DFT results

* C₈H₄N₂ in No. 14, pressurized to 3 GPa: HSE06+D3 lattice constant a 3.605 Å, lattice constant b 6.952 Å, lattice constant c 11.04 Å, density 1.569 g/cm³, mean distance to the nearest neighbour 1.145 Å, shortest distance from H to its first shell of neighbours 1.077 Å; vs experiment: C8H4N2 (P21/c): a = 3.868, b = 7.08, c = 12.127 Å (single crystal, 293 K, single-crystal diffraction, on the paper's own axes)
* SnAgPd₂ in No. 123: PBEsol energy of formation -0.36 eV/atom
* Ir₂TiWO₈ in No. 35, (100) biaxial strain, ε = -0.5%: r2SCAN lattice constant a 6.647 Å, lattice constant b 6.687 Å, lattice constant c 5.886 Å, density 9.445 g/cm³, mean distance to the nearest neighbour 1.926 Å, shortest distance from O to its first shell of neighbours 1.866 Å
* K₃GaF₆ (tripotassium hexafluorogallate) in No. 87, lattice fixed to that of K₃AlF₆: HSE06 calculated smallest direct gap 8.619 eV
* YGe₂ in No. 141, (001) biaxial strain, ε = +1%: r2SCAN lattice constant a 4.008 Å, lattice constant c 16.37 Å, density 5.913 g/cm³, mean distance to the nearest neighbour 2.717 Å, shortest distance from Ge to its first shell of neighbours 2.520 Å, longest distance from Ge to its first shell of neighbours 2.566 Å; vs experiment: unstrained YGe2 (ThSi2 type, I41/amd): a = 4.06, c = 13.68 Å
* RhBaSi in No. 198: r2SCAN volume 24.4 Å³/atom
* PtCo in No. 62: MS-B86bl energy of formation -0.14 eV/atom; vs experiment: PtCo (P4/mmm): formation enthalpy -0.139 eV/atom (ordered)
* AgRaSCl in No. 129: HSE06 calculated band gap 2.33 eV
* Cu₈Ag in No. 162, under uniaxial strain of +1% in the [11̄00] direction, other dimensions fixed: GFN1-xTB (tight binding) energy relative to the unstrained cell 0.571 meV/atom, uniaxial stress, positive in tension 1.087 GPa
* MnPdLaGe₂ in No. 119, FM configuration: WC density of states within about 0.4 eV of the Fermi level 0.555 states/eV per atom, spin polarisation near the Fermi level -2.95 %, largest spin moment on one atom 3.277 μB
* GaAlNBi in No. 31: r2SCAN+D3(BJ) volume 19.7 Å³/atom
* SnInAl₂Cu₂Sc₂ in No. 65: r2SCAN+SOC density of states within about 0.2 eV of the Fermi level 0.428 states/eV per atom